DFT results

At the r2SCAN level, Sc2YS (R-3m) shows a bulk modulus B0 of 61 GPa. At the PBEsol level, Be2Zn3SSe4 (I-4m2) shows a bulk modulus B0 of 73 GPa. According to PBEsol, Zr3ZnP (Cmcm) has a bulk modulus B0 of 116 GPa. At the PBEsol level, IrPt (I41/amd) shows a bulk modulus B0 of 340 GPa. Experimentally, Ir0.5Pt0.5 (fcc solid solution, Fm-3m) has a bulk modulus of 321 GPa (300 K, synchrotron XRD in diamond anvil cell).